PBEsol+DMFT gives C2Cr3Hf4N5 (space group R3m, no. 160) a largest long-lived d-shell local moment in the paramagnetic state of 2.217 μ_B and a maximum short-time (τ = 0) d-shell moment of 2.628 μ_B.
DFT-r2SCAN gives In6S2Se3 (space group C2/m, no. 12) an a-axis lattice constant of 6.948 Å, a unit cell dimension b of 4.011 Å and a unit-cell edge length c of 20.50 Å.
DFT-r2SCAN gives Mg2Cd4HgSe7 (space group R3m) an a-axis lattice constant of 4.307 Å and a unit-cell edge length c of 73.77 Å.
DFT-r2SCAN gives C substituting for N (next to 3 Sc and 3 Zr) in Sc3Zr5N8 (space group R-3m) (1 in 16) an a-axis lattice constant of 6.448 Å, a unit-cell edge length c of 15.82 Å, an average bond length at the dopant site (6 nearest neighbors) of 2.276 Å and a relative change in mean atomic volume of 0.609 %.
HISS gives the (010) C2N2Ti3V surface (space group Cm, no. 8) (7.4 Å thick film) a calculated energy band gap of 0.00 eV.
DFT-PBEsol gives the (100) CaCl6CsMn surface (space group C2, no. 5) (3.5 Å thick film) a specific surface energy of 0.16 J/m².
DFT-PBEsol predicts that the (110) CaN2Si surface (space group I-42d, no. 122) (9.2 Å thick film) has a calculated smallest direct gap of 2.856 eV. As measured, bulk CaN2Si (Pbca) has an optical gap of 4.5 eV (at an unstated temperature, by diffuse reflectance).
PET-OMAD-S (machine-learned potential) gives AgPdY2 (space group Fm-3m, no. 225) a heat of formation of -0.60 eV atom⁻¹.
DFT-r2SCAN predicts that the (100) ordered W0.8Mo0.2 surface (space group I4/m, no. 87) (10.6 Å thick film) has an electronic DOS in a window of about ±0.2 eV centered on the Fermi energy of 0.652 states/eV per atom.
rVV10 gives iridium on the hafnium site in 1T-HfTe2 (1 of 9 replaced) an electronic DOS in a window of about ±0.4 eV centered on the Fermi energy of 0.277 states/eV per atom.
PBEsol+U gives the (11-20) InNiO3 surface (space group R3c, no. 161) (7.8 Å thick film) (remark: doubtful: it includes the strain energy of another functional's geometry) a specific surface energy of 1.25 J/m².
PBEsol+DMFT predicts that SiTaV (space group P-62m, no. 189) has a largest long-lived d-shell local moment in the paramagnetic state of 0.540 μ_B and a maximum short-time (τ = 0) d-shell moment of 1.912 μ_B.
MS1 predicts that Zr4SnS8 (space group R-3m) has an electronic DOS in a window of about ±0.4 eV centered on the Fermi energy of 0.383 states/eV per atom.
revTPSS gives ordered Pt3Ga0.5Al0.5 (space group P4/mmm, no. 123) a V/N of 14.6 Å³/atom.
PET-MAD-S 1.6 (machine-learned potential) predicts that Ag3CsRb2Sb2 (space group R-3m, no. 166) has a heat of formation of -0.43 eV atom⁻¹.
DFT-HSE06 gives a neutral missing gold atom (next to 6 Bi and 2 Rh) in Au2Bi4Rh (space group C2/m, no. 12) (28-atom supercell, referenced to the pure elements) (remark: doubtful: it includes the strain energy of another functional's geometry) a formation energy of 0.56 eV.
LAK gives SnS (space group I4/m) a calculated energy band gap of 1.49 eV. In the lab, SnS (alpha-SnS, orthorhombic Pnma) shows a band gap of 1.05 eV.
HISS gives a film, in (010) orientation, of InPt2Y (about 9 Å thick, orientation given in the ordered crystal's axes, with aluminum in place of the outermost indium) a calculated energy band gap of 0.00 eV.
DFT-HSE06 gives a neutral missing selenium atom (next to 2 Cr and 1 Hf) in Cr3GaHfSe8 (space group R3m, no. 160) (26-atom supercell, referenced to the pure elements) (remark: doubtful: it includes the strain energy of another functional's geometry) a formation energy of 2.57 eV.
DFT-r2SCAN predicts that a neutral missing selenium atom (site 3 of 3) in Cl6ISe6W (space group P-1, no. 2) (28-atom supercell, referenced to the pure elements) (remark: doubtful: it includes the strain energy of another functional's geometry) has a formation energy of 0.32 eV.
DFT-PBEsol gives a neutral Pt vacancy (4-fold site) in GdPt2Ge2 (space group P4/nmm) (30-atom cell, from the pure elements) a formation energy of 1.32 eV.
DFT-PBEsol gives lanthanum on the scandium site in Rh4Sc (space group C2/m, no. 12) (1 of 6 replaced) a substitutional energy of 1.68 eV.
MACE-MPA-0 (machine-learned potential) gives As2SSe3Sr (space group P1, no. 1) a bulk modulus of 18 GPa.
TPSS gives neutral antisite scandium on the rhodium sublattice in Ni4RhSc (space group F-43m, no. 216) (supercell size: 24 atoms) an electronic DOS in a window of about ±0.4 eV centered on the Fermi energy of 1.219 states/eV per atom, a spin polarisation near the Fermi level of -17.95 %, a net spin magnetisation per cell of 4.74 μ_B and a maximum atom-resolved spin moment of 0.279 μ_B.
LAK predicts that BiP2SbY4 (space group P4/mmm, no. 123) (remark: doubtful: it includes the strain energy of another functional's geometry) has a heat of formation of -1.27 eV atom⁻¹.
PET-OMat-S+D3(BJ) (machine-learned potential) predicts that neutral antisite gallium on the scandium sublattice (site 1 of 2) in GaO3Sc (space group R3, no. 146) (40-atom supercell, referenced to the pure elements) has a formation energy of 4.00 eV.
DFT-PBEsol predicts that Cs substituting for Ba in BaMgLa2O5 (space group Immm) (1 in 5) (remark: doubtful: it relaxed to a cell whose proportions differ from the given one's by over 8%) has a substitutional energy of 3.84 eV.
DFT-r2SCAN predicts that gallium on the aluminum site in Al2As4Sr3 (space group C2/c, no. 15) (1 of 8 replaced) has an a-axis lattice constant of 13.55 Å, a unit cell dimension b of 10.48 Å, a unit-cell edge length c of 6.845 Å, an average bond length at the dopant site (4 nearest neighbors) of 2.512 Å and a relative change in mean atomic volume of 0.027 %.
DFT-HSE06 predicts that a (001) film of Zr4NbC4 (about 9 Å thick (on the ordered crystal's own axes), with B for the outermost C) (remark: doubtful: this k-mesh is coarse for a metal) has an electron work function of 4.35 eV.
DFT-r2SCAN gives a neutral missing arsenic atom (site 2 of 3) in Al6As3P2Sb (space group Pmm2, no. 25) (supercell size: 24 atoms) a mean radial shift ⟨Δr⟩ of the defect's first neighbours (negative if inward) of -0.239 Å and a maximum displacement of a host atom from its unrelaxed position of 0.342 Å.
optB86b-vdW gives neutral antisite cobalt on the magnesium sublattice in C2Co6GaMg (space group Fm-3m, no. 225) (supercell size: 40 atoms) an electronic DOS in a window of about ±0.4 eV centered on the Fermi energy of 0.940 states/eV per atom, a spin polarisation near the Fermi level of -22.55 % and a maximum atom-resolved spin moment of 2.160 μ_B.
DFT (LDA) gives a sheet of ScI3 (space group R-3) (2 layers) a calculated smallest direct gap of 2.217 eV.